Crystal  Symmetry  Case  Functional  Remark  Result  experiment
triclinic Ba2WO5  P1, no. 1  -  HSE06  -  net magnetization 0.00 μB/atom  -
Pb2BrCl3  C2/m  -  r2SCAN+rVV10  -  calculated energy band gap 3.36 eV  -
hexagonal Mg2Ti3O8  P6_3mc, no. 186  -  r2SCAN+rVV10  -  calculated energy band gap 3.17 eV  -
orthorhombic AgHg2O2(NO3)  Pnma, no. 62  -  r2SCAN+D4  -  crystallographic density Dx 7.79 g/cc; energy above the convex hull of competing phases -15 meV atom⁻¹  -
monoclinic IrSn3S(111)  C2/c, no. 15  -  HSE06, as a correction to r2SCAN+rVV10  -  IP_HSE06 4.43 eV; electron affinity (EA) from the HSE06 hybrid functional 4.00 eV  -
orthorhombic ordered CuTe0.75S0.25(010)  Pmn2_1, no. 31  -  the study of adsorption in HSE06+D4 (starting from r2SCAN's structures)  -  E_ads(H) from HSE06+D4 -0.63 eV  -
tetragonal Fe6AlSn(101)  P4/mmm, no. 123  -  r2SCAN  -  surface energy σ 1.92 J m-2  -
triclinic Al7AsTe16O44  P1, no. 1  -  r2SCANh  -  calculated energy band gap 3.69 eV  -
rhombohedral La3Au4(4-3-11)  R-3, no. 148  -  r2SCAN  -  surface energy σ 0.88 J m-2  -
tetragonal Cu3InTe4  P-4m2, no. 115  -  r2SCAN+rVV10  -  formation enthalpy -0.17 eV atom⁻¹  -
tetragonal LaC2  -  -  r2SCAN  -  shear modulus μ 39 GPa; E 103 GPa  -
monoclinic AgZnB4C16N16  C2/m, no. 12  -  r2SCAN+rVV10  -  bulk elastic modulus 20 GPa  -
Tm2RuCd2  I4/mmm  neutral Tm vacancy  r2SCAN  4f moments left out  vacancy-induced Δμ_tot 0.00 μ_B  -
hexagonal Ti5Ga3O(11-22)  P6_3/mcm, no. 193  -  r2SCAN  -  Ead of F using r²SCAN -2.639 eV  -
orthorhombic Ti3Nb2B6(010)  Cmmm, no. 65  slab: large  r2SCAN  -  Ead of O using r²SCAN -2.183 eV  -
ZrTa2AlC2  P63/mmc  -  r2SCAN  -  volume per atom 13.9 Å^3/atom  -
monoclinic Zn15IrO12S4  Cm, no. 8  -  r2SCAN  -  formation enthalpy -1.28 eV atom⁻¹  -
SnVO4  Cmmm  -  r2SCAN+U  -  formation enthalpy -2.19 eV atom⁻¹  -
BaCrO4  Pnma  -  r2SCAN, of the electrons alone, at long wavelengths  -  n_max − n_min 0.008; optical refractive index 1.856  refractive index = 1.96 (hashemite, at 589 nm, orthorhombic)
monoclinic La5Ta2O12(11-2)  C2/m, no. 12  -  r2SCAN  -  r2SCAN molecular adsorption energy of CH4 -0.18 eV  -
hexagonal Zr6CoBi2  P-62m, no. 189  -  r2SCAN  -  shear modulus μ 63 GPa; E 160 GPa  -
tetragonal YTiP(001)  P4/nmm, no. 129  -  r2SCAN+rVV10  -  work function φ 2.87 eV  -
pyrochlore Cd2Nb2O7  -  -  r2SCAN  -  ion-clamped dielectric constant (r²SCAN) 5.84  -
tetragonal ordered Hf0.2Zr0.8C  I4/mmm, no. 139  -  r2SCAN  -  crystallographic density Dx 7.73 g/cc; energy above the convex hull of competing phases 3 meV atom⁻¹; cohesive energy per atom 7.74 eV atom⁻¹; electronic density of states at the Fermi level N(EF) 0.12 per eV per atom  -
Hf2MoO6  P21/c  (001) surface  r2SCAN+rVV10  -  work function φ 4.87 eV  -
Mg3O(OH)4  P-3m1  -  a hybrid's calculation of manganese's light (HSE06 ΔSCF on r2SCAN+U's structure, scaled to measurement)  -  emission energy Eem of Mn²⁺ 1.576 eV  -
K2NiF4-type Rb2MnF4  -  -  r2SCAN+U+rVV10  -  crystallographic density Dx 4.12 g/cc; energy above the convex hull of competing phases -3 meV atom⁻¹  density = 3.95 g/cm³ (K2NiF4 type, 293 K, pycnometry)
orthorhombic Sr3Ir  Pnma, no. 62  -  vdW-DF-cx  -  formation enthalpy -0.15 eV atom⁻¹  -
monoclinic MgCd2Te3(010)  Cc, no. 9  -  the study of adsorption in HSE06 (starting from r2SCAN+rVV10's structures)  -  energy of oxygen adsorption with the Heyd–Scuseria–Ernzerhof (HSE06) functional 1.65 eV; energy of sulfur adsorption with the Heyd–Scuseria–Ernzerhof (HSE06) functional 0.51 eV; E_ads(O) − E_ads(S) (HSE06) 1.14 eV  -
Ba3Bi2MgO9  P63/mmc  (10-13) surface  r2SCAN+rVV10  may be polar  surface energy σ 1.19 J m-2  -
perovskite CaMnO3  Pnma, no. 62  -  r2SCAN  -  lowest optical phonon frequency ω_opt(Γ) 151 cm⁻¹  -
cubic La3MgO  Pm-3m, no. 221  -  r2SCAN  -  formation enthalpy -1.31 eV atom⁻¹  -